Calculated properties

Ca2O6SrW (R3) by r2SCAN → computed least direct gap 4.03 eV, computed band gap with spin-orbit coupling 3.82 eV
indium(III) selenide (In2Se3) (C2/m) by r2SCAN+rVV10 → volume 26.1 Å³/atom; vs measured: In2Se3 (R-3m): volume 27.85 Å³/atom (diffraction)
N4NbZr3 (R-3m) by r2SCAN → formation energy -1.73 eV/atom
GaLa2Pd6 (R-3m) by r2SCAN → states at the Fermi level 0.35 per eV per atom
ZnSb2 (P43212) by r2SCAN+rVV10 → bulk over shear modulus 1.92, longitudinal sound speed 3.78 km/s, transverse sound speed 2.09 km/s, mean sound speed 2.33 km/s, Debye temperature 222 K, minimum lattice thermal conductivity 0.45 W/(m K)
AuCdO2 (P-1) by r2SCAN → electron mass (at 2° from the normal to the ab plane) 0.25 m_e, electron mass (at 5° from [110]) 0.40 m_e, electron mass (at 22° from [1−10]) 1.4 m_e
BaFeIrP2 (I-4m2) by r2SCAN → plasma frequency 2.30 eV, rms Fermi velocity 2.39 ×10⁵ m/s, resistivity times mean free path 24.4 ×10⁻¹⁶ Ω m², lowest plasma frequency 1.75 eV, highest plasma frequency 2.54 eV, resistivity times mean free path along best axis 20.6 ×10⁻¹⁶ Ω m²
BaCaAsI (R3m) by r2SCAN+rVV10 shifted to the HSE06 gap → refractive index at long wavelengths 2.41, electronic permittivity 5.80, refractive index at 589 nm 2.80, birefringence at long wavelengths 0.008, birefringence at 589 nm 0.106, onset of direct absorption at 1 per μm 2.17 eV
I6RbTa (F-43m) by r2SCAN+rVV10 → gap slope with pressure -170 meV/GPa, computed gap slope with log volume 1.97 eV, computed least direct gap slope with log volume 1.91 eV, hydrostatic bulk modulus 11.6 GPa
Ga6HfY (P4/mmm) by r2SCAN → plasma frequency 5.80 eV, rms Fermi velocity 9.07 ×10⁵ m/s, resistivity times mean free path 14.6 ×10⁻¹⁶ Ω m², lowest plasma frequency 5.73 eV, highest plasma frequency 5.94 eV, resistivity times mean free path along best axis 14.2 ×10⁻¹⁶ Ω m²
CH3CeO7S (P4_3) by r2SCAN+U → other spins edge below the valence band top 2.12 eV, other spins edge above the conduction band bottom 0.74 eV
TaNb2Te6 (C2/m) by r2SCAN+rVV10 → electrons per atom (filled shells, Ta 5d) 4.0, band centre from the Fermi level (filled shells, Ta 5d) -2.98 eV, electrons per atom (filled shells, Nb 4d) 4.3, band centre from the Fermi level (filled shells, Nb 4d) -2.41 eV, electrons per atom (filled shells, Te 5s) 1.8, band centre from the Fermi level (filled shells, Te 5s) -11.45 eV